r²SCAN predicts that orthorhombic EuPd [Cmcm, #63] has a net magnetic moment of 0.00 μB/atom.
r2SCAN+U predicts that CaCo2O4 [I41/a] has a net magnetic moment of 0.00 μB/atom.
r²SCAN predicts that tetragonal Fe4Pd15Zn [P4/mmm, #123] has a net magnetic moment of 0.90 μB/atom.
r²SCAN gives La2MgIn2 [P4/mbm] a net magnetic moment of 0.11 μB/atom.
r²SCAN gives tetragonal CoPt3 [P4/mmm, #123] a net magnetic moment of 0.77 μB/atom. In experiments on Co0.25Pt0.75 (Pm-3m), the saturation moment per atom is 0.61 μB.
r²SCAN predicts that monoclinic Na2Cr2AsS6 [C2/m, #12] has a net magnetic moment of 0.45 μB/atom.
r²SCAN predicts that tetragonal Zr3TiZn2 [P4/mmm, #123] has a net magnetic moment of 0.00 μB/atom.
r2SCAN+U predicts that triclinic SrCu2GaF8 [P-1, #2] has a net magnetic moment of 0.08 μB/atom.
r2SCAN+U predicts that rhombohedral MnSc2TiO6 [R3, #146] has a net magnetic moment of 0.00 μB/atom.
r2SCAN+rVV10 predicts that trigonal PdPtBr6 [P-31m, #162] has a net magnetic moment of 0.00 μB/atom.
r²SCAN gives Ni5S8 [F-43m] a net magnetic moment of 0.00 μB/atom.
r²SCAN predicts that monoclinic Na3Ag3CuF8 [C2/m, #12] has a net magnetic moment of 0.07 μB/atom.
r2SCAN+rVV10 gives monoclinic MnCrTe4 [P2/m, #10] a net magnetic moment of 0.00 μB/atom.
r²SCAN gives monoclinic La2ZnIn2 [C2/m, #12] a net magnetic moment of 0.08 μB/atom.
r2SCAN+rVV10 gives triclinic C22H30N12NiO8 [P-1, #2] a net magnetic moment of 0.03 μB/atom.
r²SCAN gives hexagonal LaNi3Ir2 [P6/mmm, #191] a net magnetic moment of 0.00 μB/atom.
r2SCAN+rVV10 predicts that monoclinic LiPb2NpTe4 [P2/m, #10] has a net magnetic moment of 0.50 μB/atom.
r²SCAN gives hexagonal La3FeIn3Ge2 [P-62m, #189] a net magnetic moment of 0.00 μB/atom.
r²SCAN gives Nb3V3Pt2 [R32] a net magnetic moment of 0.10 μB/atom.
r²SCAN gives orthorhombic Y7Fe2Te2 [Imm2, #44] a net magnetic moment of 0.00 μB/atom.
r2SCAN+U+rVV10 gives HgMn2SnCl8 [P2/m] a net magnetic moment of 0.00 μB/atom.
r²SCAN gives trigonal CsNaHgF6 [P312, #149] a net magnetic moment of 0.00 μB/atom.
r²SCAN gives cubic Ba12MgAu6 [Im-3, #204] a net magnetic moment of 0.04 μB/atom.
r2SCAN+U gives orthorhombic Mg3MnO4 [Cmmm, #65] a net magnetic moment of 0.00 μB/atom.